Calculated properties

With r2SCAN, we obtain for BaZr2N3 (P-3m1) a ΔH$_f$ of -1.62 eV per atom.
With r2SCAN, we obtain for La2BiO2 (Cmcm) a ΔH$_f$ of -2.94 eV per atom.
With r2SCAN, we obtain for LiIn2AsSe2 (I-4m2) a ΔH$_f$ of -0.82 eV per atom.
With r2SCAN, we obtain for 1:2 ordered perovskite barium zinc tantalum oxide a ΔH$_f$ of -3.11 eV per atom.
Calculations on TiVO3 (C2/m) with r2SCAN+U yield a ΔH$_f$ of -2.86 eV per atom.
With optB86b-vdW, we obtain for (NH$_4$)$_3$Pb$_3$BiTe$_4$F$_4$ (P3m1) a ΔH$_f$ of -0.82 eV per atom.
With HSE06, we obtain for AuGaTe$_2$ (I$\bar{4}$2d) a ΔH$_f$ of -0.32 eV per atom.
With r2SCAN+rVV10, we obtain for NaZn$_2$(HPO$_4$)(PO$_4$) (P$\bar{1}$) a ΔH$_f$ of -2.15 eV per atom.
With HSE06, we obtain for Mg$_2$Sn$_3$O$_8$ (P6$_3$mc) a ΔH$_f$ of -1.98 eV per atom.
With HSE06, we obtain for La2MgHfO6 (P21/c) a ΔH$_f$ of -3.46 eV per atom.
With HSE06, we obtain for Ga$_4$Ge$_3$O$_{12}$ (C2/m) a ΔH$_f$ of -1.82 eV per atom.
Calculations on L10 iron palladium with r2SCAN yield a ΔH$_f$ of -0.12 eV per atom.
Calculations on Ag2MgSiSe4 (I-42m) with r2SCAN+rVV10 yield a ΔH$_f$ of -0.57 eV per atom.
With r2SCAN+rVV10, we obtain for Rb$_{12}$Ag$_3$O$_5$ (P321) a ΔH$_f$ of -0.78 eV per atom.
Calculations on Ba$_4$Pd$_3$Si$_{20}$ (Pm$\bar{3}$n) with r2SCAN yield a ΔH$_f$ of -0.33 eV per atom.
With r2SCAN, we obtain for CaCu$_4$P$_2$ (P4$_2$/mnm) a ΔH$_f$ of -0.52 eV per atom.
Calculations on In$_3$AsP$_2$ (Imm2) with r2SCAN yield a ΔH$_f$ of -0.38 eV per atom.
Calculations on cubic BaZrO3 (Pm-3m) with HSE06 yield a ΔH$_f$ of -3.42 eV per atom. When it is measured, the formation enthalpy is -1779.5 kJ/mol (298 K).
With r2SCAN, we obtain for BiCdSiS4 (P4/nnc) a ΔH$_f$ of -0.61 eV per atom.
Calculations on wurtzite beryllium monosulfide with r2SCAN yield a ΔH$_f$ of -1.22 eV per atom. In experiments on BeS (F-43m), the formation enthalpy is -233 kJ/mol (298 K, thermochemical tables).
Calculations on BeB$_2$C$_2$ (Pmmn) with HSE06 yield a ΔH$_f$ of -0.13 eV per atom.
With r2SCAN, we obtain for TiCuIn (F-43m) a ΔH$_f$ of -0.12 eV per atom.
Calculations on CuTaS$_2$ (R3m) with r2SCAN yield a ΔH$_f$ of -0.90 eV per atom.
Calculations on PbSn$_2$TeSe$_2$ (Pnma) with r2SCAN+rVV10 yield a ΔH$_f$ of -0.45 eV per atom.